Computed values

| formula | symmetry | functional | mean atomic volume [Å^3/atom] | lab value |
|---|---|---|---|---|
| V4SeS3 | Pmm2 | r²SCAN | 16.4 | - |
| monoclinic Na₂ZnSiO₄ | Pc, No. 7 | r²SCAN | 12.5 | volume 12.51 Å³/atom (diffraction) |
| tetragonal ZnB₂S₄ | I4̄, No. 82 | r2SCANh | 15.7 | - |
| orthorhombic Tl₂HgO₂F₄ | Ccce, No. 68 | GGA-PBE | 14.8 | - |
| rhombohedral Ta₂VC₂ | R3̄m, No. 166 | GGA-PBE | 12.0 | - |
| cubic HgMnZrF₆ | F4̄3m, No. 216 | r2SCAN+U | 16.7 | - |
| cubic Zr₃SnH | Pm3̄m, No. 221 | r²SCAN | 18.0 | - |
| tetragonal Li₂CaSiO₄ | I4̄2m, No. 121 | HSEsol | 10.0 | volume 10.33 Å³/atom (diffraction) |
| monoclinic Mn₃F₈ | P2₁/c, No. 14 | r2SCAN+U+rVV10 | 13.0 | - |
| monoclinic Ba₂GeSe₄ | P2₁/m, No. 11 | GGA-PBE | 32.2 | volume 30.72 Å³/atom (diffraction) |
| CaNi3Pd2 | P6/mmm | r²SCAN | 15.2 | - |
| monoclinic CsCaMgCl₅ | C2/c, No. 15 | r2SCAN+rVV10 | 31.6 | - |
| monoclinic FeSi | P2₁/c, No. 14 | r²SCAN | 10.9 | - |
| Rb2NaMoF6 | Fm-3m | r2SCAN+U | 16.0 | volume 16.08 Å³/atom (diffraction) |
| Li3Mn2RhP3 | P4/nmm | r²SCAN | 15.9 | - |
| delafossite AgCrO₂ | - | r2SCAN+U | 12.0 | volume 11.90 Å³/atom (diffraction) |